Hf2S2TeSe in P3m1 by PBE+D3(BJ) => volume 24.0 Å³/atom
MoWSe2S2 in P-6m2, (2,2) superlattice by DFT (LDA) => hole mass (harmonic mean over directions) 0.735 m_e
Zn2GeSe2S2 in Fmm2, (3,3) superlattice by PET-MAD-S 1.6+D3(BJ) (machine-learned potential) => volume 22.4 Å³/atom
WRu2Co in P-6m2 by revPBE => density of states within about 0.4 eV of the Fermi level 1.146 states/eV per atom, spin polarisation near the Fermi level -8.23 %, largest spin moment on one atom 1.600 μB
GaInS2 in Pmn21 by DFT-PBE (remark: doubtful: it includes the strain energy of another functional's geometry) => energy of formation -0.50 eV/atom
Sn3HfSe4S4 in R-3m, (2,2) superlattice by DFT-PBEsol => volume 24.5 Å³/atom
CdMgCl4 in C2/m by PBE0 => computed band gap 5.91 eV
NbTaN2 in Pmm2, (4,4) superlattice by DFT (LDA) (remark: doubtful: it includes the strain energy of another functional's geometry) => energy of formation -1.75 eV/atom
CuCsS2 in Cmcm by DFT-PBEsol => mean electron mass 0.95 m_e
MoSTe, sheet, two layers, parallel, Te over a hollow by PBE+D3(BJ) (remark: doubtful: the gap is so narrow that the bands may be crossed or inverted) => computed smallest direct gap 0.465 eV
GaInSb2 in P3m1, (3,3) superlattice by DFT (r2SCAN) => computed band gap 0.00 eV; vs expt.: Ga0.5In0.5Sb (alloy, F-43m): band gap 0.34 eV
silver metaniobate (AgNbO3) in R-3c by DFT-PBEsol => volume 11.9 Å³/atom; vs expt.: AgNbO3 (Pbcm): volume 12.15 Å³/atom (292 K, diffraction)
Co2PdPtNi2 in P3m1, 1 + 1 superlattice by PW91 => net moment 0.93 μB/atom
BiSbSTe2, ultrathin sheet, bilayer, 180° twist, Te on top of Sb by r2SCAN+D4 (remark: doubtful) => ionization energy 5.03 eV
CrFe in P4/mmm, 3 + 3 superlattice by SevenNet-0 (machine-learned potential) => energy of formation -0.01 eV/atom
Pt3Co3MoFe in Pmm2, (2,2) superlattice by EAM (force field) => shear modulus (Hill average) 52.39 GPa, Young's modulus (Hill average) 144.9 GPa